Simulation summary

Zn4CdS4Te [R3m], (11-20) face, 6.0 Å film
functional: DFT-PBE
theoretical lowest direct bandgap: 1.906 eV

B2NP [P3m1], (11-20) face, 5.8 Å film
functional: HSE06@PBE
theoretical lowest direct bandgap: 1.822 eV

B1 lead monotelluride, (001) face, 16.1 Å film
functional: HSE06@PBE
theoretical lowest direct bandgap: 1.223 eV
experimental value: bulk PbTe (rocksalt, Fm-3m): smallest direct gap 0.32 eV (300 K)

Li2Na2TeSe [R3m], (11-20) face, 7.1 Å film
functional: DFT-PBE
theoretical lowest direct bandgap: 2.348 eV

AgBiO2 [C2/m], (010) surface, 7.1 Å film
functional: DFT-HSE06
theoretical lowest direct bandgap: 2.815 eV

In2GaSb3 [P3m1], (11-20) surface, 4.5 Å film
functional: RPBE+D3
theoretical lowest direct bandgap: 1.433 eV

CsCl-type caesium iodide, (110) face, 16.5 Å film
functional: DFT-HSE06
theoretical lowest direct bandgap: 4.282 eV
experimental value: bulk CsI (Pm-3m): band gap 6.2 eV

potassium tetrathioantimonate [I-43m], (001) face, 7.7 Å film
functional: DFT-PBEsol
theoretical lowest direct bandgap: 2.257 eV

aluminum orthoniobate [Pbcn], (010) face, 5.6 Å film
functional: DFT-HSE06
theoretical lowest direct bandgap: 5.574 eV

GaK3P2 [C2/c]
functional: HSE06@PBE
theoretical lowest direct bandgap: 2.070 eV

CdPbS2 [R-3m], (11-20) face, 4.0 Å film
functional: HSE06@PBE
theoretical lowest direct bandgap: 3.083 eV

TiSc2SiO7 [Cm], (010) face, 13.0 Å film
functional: DFT-HSE06
theoretical lowest direct bandgap: 5.656 eV

wurtzite boron monophosphide [P6_3mc], (10-10) face, 16.6 Å film
functional: HSEsol
theoretical lowest direct bandgap: 2.113 eV
experimental value: BP (F-43m): smallest direct gap 4.25 eV (film, photo- and electroreflectance)

magnesium telluride, (110) film, about 12 Å thick, with S for the outermost Te
functional: HSE06@PBE
theoretical lowest direct bandgap: 1.415 eV

Bi2O2S [I4/mmm], (100) surface, 7.6 Å film
functional: HSE03
theoretical lowest direct bandgap: 2.384 eV

ZnCd2S2Se [I-4m2]
functional: HSE06@PBE
theoretical lowest direct bandgap: 1.902 eV

fluorite cadmium difluoride, (110) face, 3.8 Å film
functional: PBE0@PBE
theoretical lowest direct bandgap: 6.268 eV
experimental value: bulk CdF2 (Fm-3m): smallest direct gap 8.7 eV

Pt2HfS6 [P-31m]
functional: HSE06@PBE
theoretical lowest direct bandgap: 2.079 eV

In4GaP4As [Cm], (010) surface, 6.2 Å film
functional: HSE06@PBE
theoretical lowest direct bandgap: 1.284 eV

monoclinic lithium zirconium oxide, (010) face, 4.5 Å film
functional: DFT-r2SCAN
theoretical lowest direct bandgap: 2.198 eV
experimental value: bulk Li2ZrO3 (C2/c): smallest direct gap 5.5 eV (powder, UV-vis diffuse reflectance)

rock salt silver monochloride [Fm-3m], (001) face, 11.1 Å film
functional: GLLB-SC
theoretical lowest direct bandgap: 3.871 eV
experimental value: bulk AgCl (Fm-3m): smallest direct gap 5.15 eV (single crystal, direct transition at zone centre)

zinc monoselenide, (110) face, 11.8 Å film
functional: DFT-r2SCAN
theoretical lowest direct bandgap: 2.442 eV
experimental value: bulk ZnSe (zincblende, F-43m): band gap 2.82 eV (direct)

elemental silicon [Ia-3], (001) face, 6.7 Å film, hydrogen-capped
functional: HSE03
theoretical lowest direct bandgap: 1.690 eV
experimental value: bulk Si (Ia-3): band gap 0.03 eV (far-infrared transmission)

CaMg2I6 [C2/m], sheet, 2 layers
functional: DFT (LDA)
theoretical lowest direct bandgap: 3.525 eV